Calculated properties

When AuGaSSe [I212121] is calculated with PBEsol, the volume is 22.3 Å³/atom.
We ran PET-OMAD-S (machine-learned potential) on MgZnTe2 [P-4m2] (2 + 2 superlattice) and found that its mean lattice thermal conductivity at 300 K is 8.565 W/(m K), its lattice thermal conductivity across the c axis at 300 K is 9.534 W/(m K), its lattice thermal conductivity along the c axis at 300 K is 6.627 W/(m K) and its mean lattice thermal conductivity at 300 K with a single isotope of each element is 8.812 W/(m K).
In experiments on H2 (P63/mmc) at ambient pressure, the refractive index is 1.13 (at 514 nm, 4.4 K). When hydrogen [Pa-3] (at 3 gigapascals) is calculated with G0W0+BSE, the binding energy of the lowest direct exciton is 2.377 eV, the energy of the lowest bright exciton is 12.43 eV and the refractive index at 589 nm with excitons is 1.419.
We ran BEEF-vdW on TiWCu [P4/nmm] (+2.4% equibiaxial strain in (110)) and found that its density of states within about 0.2 eV of the Fermi level is 0.563 states/eV per atom, its energy relative to the unstrained cell is 15.34 meV/atom and its mean in-plane stress, positive in tension is 6.612 GPa.
When Ruddlesden-Popper Ba2ZrO4 (at 6 gigapascals) is calculated with r²SCAN, the static permittivity is 28.0.
When YNiCuZn [R3m] is calculated with HISS, the volume is 17.1 Å³/atom.
When SrLaAg2Bi2 [P-3m1] is calculated with HSE06, the density of states within about 0.2 eV of the Fermi level is 0.365 states/eV per atom, the shear modulus (Hill average) is 23.68 GPa, the Young's modulus (Hill average) is 60.41 GPa, the elastic constant C11 is 92.99 GPa, the elastic constant C12 is 34.05 GPa and the elastic constant C13 is 31.74 GPa.
When PdAu [R-3m] is calculated with EAM (force field), the volume is 15.8 Å³/atom.
Experimentally, unstrained CuGaO2 (rhombohedral delafossite, R-3m) has a highest zone-centre phonon of 729 cm⁻¹ (Raman spectroscopy). We ran LDA on 3R-copper gallium oxide (+1% (10-10) biaxial strain, out-of-plane dimension fixed) (remark: without LO-TO splitting) and found that its top optical phonon is 714 cm-1.
We ran HISS on ordered Mg0.4Cd0.6S [Imm2] (+1% equibiaxial strain in (100)) and found that its calculated band gap is 3.12 eV.
We ran PET-MAD-S 1.6 (machine-learned potential) on ordered Mg0.2Hg0.4Zn0.4Se [I-4m2] and found that its bulk modulus is 52 GPa.
We ran PBEsol+SOC on Nb3Co2Al3 [P-62m] (lattice parameters set to Nb3Co2In3 values) and found that its calculated band gap is 0.00 eV.